DFT results

Ca₃Co₃In [Pm, monoclinic] was studied in PBE, where its lattice constant a equals 9.243 Å, its lattice constant b equals 3.961 Å, its lattice constant c equals 16.58 Å and its β of the conventional cell equals 90.00 °.
In₃GaN₄ [P3m1, trigonal] was studied in PBEsol, where its lattice constant a equals 3.448 Å, its lattice constant c equals 22.48 Å, its density equals 6.747 g/cm³ and its mean distance to the nearest neighbour equals 2.072 Å.
Pt₄GeSi₃ [Pm, monoclinic] (-0.5% biaxial strain in the (010) plane) was studied in PBE+rVV10L, where its density of states within about 0.2 eV of the Fermi level equals 0.229 states/eV per atom.
InScAlN3 [P21] was studied in PBE, where its formation energy equals -1.13 eV/atom.
ScAlN₂ [P4/mmm, tetragonal] was studied in PBE0, where its computed band gap equals 2.59 eV.
WVO4 [Cmmm] (-2% biaxial strain in the (001) plane) was studied in LDA, where its density of states within about 0.2 eV of the Fermi level equals 0.584 states/eV per atom, its energy relative to the unstrained cell equals 14.60 meV/atom and its mean in-plane stress, positive in tension equals -11.30 GPa.
Within PBEsol, a sheet of InGaS2 (+2% biaxial strain in its plane) (remark: doubtful) is found to have a hole mass (harmonic mean over directions) of 3.506 m_e.
InGaN₂ [P3m1, trigonal] (+3% biaxial strain in the (11-20) plane, other dimensions held) was studied in PBE, where its mean distance to the nearest neighbour equals 2.056 Å, its shortest distance from Ga to its first shell of neighbours equals 1.991 Å and its longest distance from Ga to its first shell of neighbours equals 2.113 Å.
Within PBE, AlNb [P4/mmm, tetragonal] (on the lattice of AlMn) is found to have a density of states within about 0.2 eV of the Fermi level of 0.542 states/eV per atom, a shear modulus (Hill average) of 97.42 GPa, a Young's modulus (Hill average) of 266.4 GPa, an elastic constant C11 of 472.8 GPa, an elastic constant C12 of 241.3 GPa and an elastic constant C13 of 291.4 GPa.
Zr₅CN₄ [R3̄m, rhombohedral] was studied in PET-OMat-S (machine-learned potential) (remark: without LO-TO splitting), where its highest zone-center phonon frequency equals 570 cm-1.
Within PET-MAD-S 1.6 (machine-learned potential), Zr₂Fe₄SnC [P4/mmm, tetragonal] is found to have a volume of 13.1 Å³/atom.
Within PET-OMat-S+D3(BJ) (machine-learned potential), HfZrSnSe6 [P3m1] (+2% biaxial strain in the (0001) plane) is found to have an energy relative to the unstrained cell of 8.335 meV/atom and a mean in-plane stress, positive in tension of 2.597 GPa.
InGa₄YN₆ [Cm, monoclinic] was studied in GFN1-xTB (tight binding), where its bulk modulus equals 91 GPa.
Within LDA, ScBN₂ [P6̄m2, hexagonal] (on the lattice of AlBN2) (remark: doubtful) is found to have a density of states within about 0.4 eV of the Fermi level of 0.337 states/eV per atom.
When unstrained SrTl (Pm-3m) is measured, the volume is 32.58 Å³/atom (diffraction). Within PBE, SrTl [Pm3̄m, cubic] (+2.4% biaxial strain in the (001) plane) is found to have a volume of 36.2 Å³/atom.
Within CHGNet 0.3.0 (machine-learned potential), AgInO₃ [R3m, rhombohedral] is found to have a volume of 13.4 Å³/atom.
InBN₂ [P4̄m2, tetragonal] (+0.5% uniaxial strain along [110]) was studied in LDA, where its volume equals 9.8 Å³/atom.
Within PBE, NaBiS₂ [Fdd2, orthorhombic] (remark: doubtful: it includes the strain energy of another functional's geometry) is found to have an energy relative to the P4/mmm structure of -76.36 meV/atom.
Within r²SCAN+D3(BJ), WTaS₂Se₂ [Pm, monoclinic] is found to have a volume of 20.0 Å³/atom.
Measurements on Co (P63/mmc) find a = 2.51, c = 4.1 Å (α, hcp) and a density of 8.9 g/cm³ (α, hcp, 293 K). Within PBE, hcp Co is found to have a lattice constant a of 2.488 Å, a lattice constant c of 4.024 Å, a density of 9.072 g/cm³, a mean distance to the nearest neighbour of 2.472 Å, a shortest distance from Co to its first shell of neighbours of 2.472 Å and a longest distance from Co to its first shell of neighbours of 2.488 Å.
Within HSE06, ZnSiN₂ [P3m1, trigonal] (+1% uniaxial strain along [0001]) is found to have a computed smallest direct gap of 1.812 eV.
A 2D sheet of PtSe₂ was studied in r2SCAN, where its ionization energy equals 5.95 eV.
Sr₂HfZrO₆ [P4/mbm, tetragonal] was studied in PBEsol, where its volume equals 13.6 Å³/atom.
In₂GaAlN₄ [Cm, monoclinic] was studied in PBE, where its lowest optical phonon at the zone centre (negative if imaginary) equals 104.7 cm⁻¹.
rutile CrO2 [P42/mnm] (started as rutile) was studied in PBEsol, where its computed band gap equals 0.00 eV.
V2MnRu [P4/mmm] (on the lattice of V2MnCo) was studied in r2SCAN, where its density of states within about 0.2 eV of the Fermi level equals 0.656 states/eV per atom and its mean Fermi velocity equals 3.600 10⁵ m/s.
Within HSE06@PBE, Cd3HgSe4 [Pm] is found to have a computed band gap of 1.01 eV.
Within PBEsol, MgSiO₃ [C2/m, monoclinic] is found to have a shortest distance from Si to its first shell of neighbours of 1.624 Å and a longest distance from Si to its first shell of neighbours of 1.624 Å.
Within PBEsol, YAlO₃ [R32, rhombohedral] is found to have a shear modulus (Hill average) of 78.45 GPa, a Young's modulus (Hill average) of 205.8 GPa, an elastic constant C11 of 323.7 GPa, an elastic constant C12 of 154.6 GPa and an elastic constant C13 of 122.7 GPa.
Experimentally, CoFe (Pm-3m) has a saturation moment per atom of 2.35 μB (CuZn type, 0 K, ordered state). Within r²SCAN+rVV10, CsCl-type CoFe is found to have a net magnetic moment of 2.39 μB/atom.
MoWTi₂O₈ [Cm, monoclinic] was studied in r2SCAN, where its mean distance from the Mo site to its 6 nearest neighbours equals 2.029 Å.
Within PBE, CuP2 [P21/c] (+2.25% shear strain between [010] and [001]) is found to have a mean distance to the nearest neighbour of 2.229 Å, a shortest distance from P to its first shell of neighbours of 2.205 Å and a longest distance from P to its first shell of neighbours of 2.520 Å.